[r2SCAN] Ga2NSc6 (space group Fm-3m): mean atomic volume = 18.8 Å³/atom
[r2SCAN] CaO3Zr (space group R-3c): mean atomic volume = 13.2 Å³/atom; vs observed: CaO3Zr (Pm-3m): volume = 12.99 Å³/atom (diffraction)
[r2SCAN] spinel MgS4Yb2: mean atomic volume = 23.8 Å³/atom; vs observed: volume = 23.49 Å³/atom (diffraction)
[r2SCAN] Ti3Ni3Rh (space group P63/m): mean atomic volume = 13.3 Å³/atom
[r2SCAN] Mg3Rh4Ta (space group Pmmm): mean atomic volume = 15.1 Å³/atom
[r2SCAN] La3Ir3Ga2 (space group Cmcm): mean atomic volume = 22.3 Å³/atom
[r2SCAN+U+rVV10] Co(AsF3)2(AsF6)2 (space group P21/c): mean atomic volume = 13.4 Å³/atom
[r2SCAN] KNa3Cd4F12 (space group Im-3): mean atomic volume = 14.8 Å³/atom
[r2SCAN+rVV10] CuLaRbSe3 (space group Cmcm): mean atomic volume = 29.2 Å³/atom
[r2SCAN+rVV10] Rb4Sm3PuS8 (space group R-3m): mean atomic volume = 28.2 Å³/atom
[r2SCAN+U] LaMnO4Sr (space group Cmcm): mean atomic volume = 13.5 Å³/atom
[r2SCAN] Ru6Y5Zr (space group Immm): mean atomic volume = 19.1 Å³/atom
[r2SCAN+rVV10] AuSb3S (space group P21/m): mean atomic volume = 25.0 Å³/atom
[r2SCAN] Ba2Ge4MgZn3 (space group P-4m2): mean atomic volume = 22.3 Å³/atom
[r2SCAN+U] Mg5MnO6 (space group C2/m): mean atomic volume = 9.6 Å³/atom
[r2SCAN] Lu3Pt (space group Pnma): mean atomic volume = 25.3 Å³/atom
[r2SCAN] Ge3HfIr4Y2 (space group P-4m2): mean atomic volume = 18.4 Å³/atom
[r2SCAN+rVV10] C24H30Cl2N6Pd (space group P-1): mean atomic volume = 9.6 Å³/atom
[r2SCAN+rVV10] Bi2CoLa5 (space group Pbam): mean atomic volume = 31.6 Å³/atom
[r2SCAN] InNb (space group P21/m): mean atomic volume = 19.6 Å³/atom
[r2SCAN] Au2PdY (space group Pmmn): mean atomic volume = 18.8 Å³/atom
[r2SCAN] Au3Ti2Zn (space group P-3m1): mean atomic volume = 16.6 Å³/atom
[r2SCAN] Ca2O5S (space group C2/m): mean atomic volume = 13.6 Å³/atom
[r2SCAN] Li2S4ThTl2 (space group C2/m): mean atomic volume = 24.4 Å³/atom